Calculated properties

According to MACE-MPA-0 (machine-learned potential), oxygen substituting for nitrogen (ON) in rock-salt zirconium mononitride [No. 225] (sublattice concentration 1/16) has a substitution energy of -1.61 eV.
According to PBE0@PBE, In2SnSiO7 [Cm] has a calculated energy band gap of 4.44 eV.
According to TPSS, a free-standing 2D crystal of orthorhombic germanium(II) sulfide [No. 62] (4L) has an IP of 4.90 eV. In the lab, GeS (orthorhombic (GeS-type, Pnma)) shows an ionisation energy of 5.7 eV (photoemission).
At the PBE+rVV10L level, Ag10SbPS8 [No. 8] (remark: doubtful: it includes the strain energy of another functional's geometry) shows a formation energy of -0.11 eV atom⁻¹.
At the DFT-PBEsol level, the (110) face of Ta2MoCo [No. 225] (8.9 Å thick) (remark: doubtful: it includes the strain energy of another functional's geometry) shows a γ_surf of 2.96 J/m^2.
According to DFT-r2SCAN, the (0001) face of AuInSn [No. 166] (15.3 Å thick) has a N(E) within ~0.2 eV of EF of 0.400 states/eV per atom.
According to PET-OMAD-S+D3(BJ) (machine-learned potential), SnGeBi4Te8 [No. 8] has a lowest zone-center optical phonon frequency (negative if imaginary) of 32.80 cm⁻¹.
According to HSE06@PBE, a free-standing 2D crystal of SnPtS2Se2 [No. 10] (1-layer slab) has a calculated minimum vertical band gap of 2.257 eV.
At the vdW-DF level, a neutral native tellurium interstitial (Te_i) in BiSb3Se2Te4 [No. 8] (30 atoms per supercell, pure elements as reference) (remark: doubtful: it includes the strain energy of another functional's geometry) shows a formation energy of 3.89 eV.
At the DFT-PBEsol level, a free-standing 2D crystal of Sn3S2Se4 shows an electron effective mass of 0.33 m_0.
At the PET-OMAD-S (machine-learned potential) level, the (10-11) face of CaZn2As2 [No. 164] (12.9 Å thick) shows a γ_surf of 0.83 J/m^2.
At the DFT-PBE level, a neutral native oxygen interstitial (O_i) in Li6GeMoO8 [No. 3] (32-atom supercell) shows a maximum host-atom displacement Δr_max of 0.650 angstrom.